First-principles data

| crystal | symmetry | system | functional | remark | result | lab value |
|---|---|---|---|---|---|---|
| fluorite O2Ti | - | - | DFT-PBEsol | - | ΔE relative to P21/c 226.2 meV atom⁻¹ | - |
| rhombohedral Li7O6Sb | No. 146 | - | HSEsol | - | calculated E_g (direct) 5.224 eV | - |
| open-framework Si (Si24) | No. 63 | pressurized to 6 GPa | DFT-PBE | - | calculated band-gap energy 0.39 eV | Si (open-framework Si24, Cmcm) at ambient pressure: band gap = 1.3 eV (quasidirect) |
| cubic PY | No. 216 | - | DFT-PBE | - | speed of sound (shear waves, polycrystal) 1.629 km/s; elastic-constant Debye temperature T_D 175.1 K | - |
| cubic LaO6Pb2Ta | No. 225 | - | DFT-r2SCAN | - | effective mass of electrons 0.31 m_e | - |
| trigonal CdHgTe3Zn | No. 156 | - | DFT-PBEsol | without LO-TO splitting | ω_max(Γ) 179 cm-1 | - |
| cubic BaMgO8Pt6 | No. 200 | - | MACE-MPA-0 (machine-learned potential) | - | lowest zone-centre optic mode frequency (negative when imaginary) 112.4 cm-1 | - |
| monoclinic O6Si2Sn | No. 5 | - | PBEsol+D3(BJ) | - | harmonic mean of the directional hole effective masses 2.829 m_e | - |
| rhombohedral C | No. 148 | - | MACE-MPA-0 (machine-learned potential) | - | Hill shear modulus 453.7 GPa; polycrystalline Young's modulus (Hill) 1001 GPa; ΔE relative to P63/mmc 835.0 meV atom⁻¹; Poisson's ratio from the Hill-averaged bulk and shear moduli 0.103; empirically estimated Vickers hardness 68.51 GPa; longitudinal sound speed in the polycrystalline material 16.83 km/s | C (diamond, Fd-3m): shear modulus = 540 GPa, Young's modulus = 1100 GPa (bulk), Poisson's ratio = 0.0691 (single crystal, average over directions), Vickers hardness = 100 GPa (nominal value), longitudinal speed of sound = 17.5 km/s |
| trigonal GeIr2Ni2Si | No. 156 | - | PET-OMat-S (machine-learned potential) | - | mean atomic volume 13.1 Å^3/atom | - |
| SnSi5 | P3m1 | - | DFT-PBEsol | - | mean atomic volume 22.2 Å^3/atom | - |
| MoWSe4 | P-3m1 | +1.2% uniaxial strain along [11-20] | DFT-PBE | - | calculated band-gap energy 0.76 eV | Mo0.5W0.5Se2 (monolayer, P63/mmc): optical gap = 1.63 eV (monolayer, 12 K, photoluminescence) |
| GeSi5C6 | P3m1 | -3% uniaxial strain along [11-20] | CHGNet 0.3.0 (machine-learned potential) | - | strain energy 5.202 meV atom⁻¹; applied uniaxial stress (σ > 0 for tension) -5.429 GPa | - |
| monoclinic Ge2Sn | No. 12 | - | DFT (LDA) | - | calculated band-gap energy 0.00 eV | - |
| trigonal As5Ga5InSb | No. 156 | - | vdW-DF | - | calculated band-gap energy 0.00 eV | - |
| cubic As4Ge3 | No. 215 | - | DFT (LDA) | - | mean atomic volume 23.0 Å^3/atom | - |